First-principles data

Q: What does r²SCAN+U give for trigonal Al1 B3 Mo2 O9 in P-3, trigonal?
A: The largest local moment is 1.87 μB, the magnetisation μ$_{0M}$ is 0.00 T and the ferromagnetic stabilization energy relative to the lowest competing magnetic order is -8 meV per magnetic atom.

Task: estimate the r2SCAN result for Cr5B4 in Pnma (remark: the magnetic order is undecided).
Answer: largest local moment 1.55 μB, magnetisation μ$_{0M}$ 0.00 T, magnitude of the spin polarisation P at the Fermi energy 0.00 % and ferromagnetic stabilization energy relative to the lowest competing magnetic order 0.0 meV per magnetic atom

Task: estimate the r2SCAN result for orthorhombic Cu2 O6 Rh1 Ti1 in Cccm, orthorhombic.
Answer: largest local moment 0.57 μB, magnetisation μ$_{0M}$ 0.11 T, magnitude of the spin polarisation P at the Fermi energy 100 % and ferromagnetic stabilization energy relative to the lowest competing magnetic order 15 meV per magnetic atom

Q: What does r²SCAN+rVV10 give for monoclinic Mn2 S5 Sc2 in C2/m, monoclinic?
A: The largest local moment is 4.32 μB, the magnetisation μ$_{0M}$ is 0.00 T and the ferromagnetic stabilization energy relative to the lowest competing magnetic order is -48.2 meV per magnetic atom.

When BaMnO3 (P63/mmc) is measured, the ordered moment is 1.31 μB (for Mn, 1.7 K, neutron powder diffraction).
Q: What does r2SCAN give for 2H-BaMnO$_{3}$ in P6$_{3}$/mmc, hexagonal?
A: The largest local moment is 2.39 μB, the magnetisation μ$_{0M}$ is 0.00 T and the ferromagnetic stabilization energy relative to the lowest competing magnetic order is -159.8 meV per magnetic atom.

Task: estimate the r²SCAN+rVV10 result for orthorhombic Au1 Cu1 Ni1 Se1 in Pmm2, orthorhombic.
Answer: largest local moment 0.95 μB, magnetisation μ$_{0M}$ 0.00 T and magnitude of the spin polarisation P at the Fermi energy 0.00 %

Q: What does r2SCAN give for Ba2Fe2Zn2As3P in P4mm?
A: The largest local moment is 2.77 μB, the magnetisation μ$_{0M}$ is 0.00 T, the magnitude of the spin polarisation P at the Fermi energy is 0.00 % and the ferromagnetic stabilization energy relative to the lowest competing magnetic order is -360 meV per magnetic atom.

Task: estimate the HSE06 result for CaNiScO4 in P2/c (remark: the magnetic order is undecided).
Answer: largest local moment 0.91 μB, magnetisation μ$_{0M}$ 0.00 T and ferromagnetic stabilization energy relative to the lowest competing magnetic order -1 meV per magnetic atom

Task: estimate the r²SCAN+U result for monoclinic O6 Ti1 Y3 in C2/m, monoclinic.
Answer: largest local moment 0.67 μB, magnetisation μ$_{0M}$ 0.00 T and ferromagnetic stabilization energy relative to the lowest competing magnetic order -28 meV per magnetic atom

Task: estimate the r2SCAN result for triclinic Cu1 La2 N4 Si1 in P-1, triclinic.
Answer: largest local moment 0.12 μB, magnetisation μ$_{0M}$ 0.01 T, magnitude of the spin polarisation P at the Fermi energy 17 % and ferromagnetic stabilization energy relative to the lowest competing magnetic order 28 meV per magnetic atom

Q: What does r2SCAN give for W4MnSi2 in I4/mcm?
A: The largest local moment is 2.61 μB, the magnetisation μ$_{0M}$ is 0.00 T, the magnitude of the spin polarisation P at the Fermi energy is 0.00 % and the ferromagnetic stabilization energy relative to the lowest competing magnetic order is -40 meV per magnetic atom.

Task: estimate the r²SCAN+rVV10 result for orthorhombic Fe1 Mg1 Ni1 Se4 Sn1 in Cmcm, orthorhombic (remark: the magnetic order is undecided).
Answer: largest local moment 3.20 μB, magnetisation μ$_{0M}$ 0.22 T and magnitude of the spin polarisation P at the Fermi energy 30 %

Q: What does r²SCAN+U give for cubic Cs8 Cu6 F30 Mn1 in Fm-3m, cubic (remark: the magnetic order is undecided)?
A: The largest local moment is 2.52 μB, the magnetisation μ$_{0M}$ is 0.02 T and the ferromagnetic stabilization energy relative to the lowest competing magnetic order is 0.0 meV per magnetic atom.

Task: estimate the r²SCAN+rVV10 result for trigonal Pd1 Sb3 V3 in P3$_{1}$12, trigonal.
Answer: largest local moment 2.21 μB, magnetisation μ$_{0M}$ 0.01 T, magnitude of the spin polarisation P at the Fermi energy 5 % and ferromagnetic stabilization energy relative to the lowest competing magnetic order -166.2 meV per magnetic atom

Task: estimate the r2SCAN result for monoclinic Ga1 O6 V2 in P2$_{1}$/c, monoclinic.
Answer: largest local moment 0.41 μB, magnetisation μ$_{0M}$ 0.13 T and ferromagnetic stabilization energy relative to the lowest competing magnetic order 7 meV per magnetic atom

Task: estimate the r2SCAN result for orthorhombic Nb1 O8 Ta2 in Cmm2, orthorhombic (remark: the magnetic order is undecided).
Answer: largest local moment 0.27 μB, magnetisation μ$_{0M}$ 0.07 T, magnitude of the spin polarisation P at the Fermi energy 86 % and ferromagnetic stabilization energy relative to the lowest competing magnetic order 1 meV per magnetic atom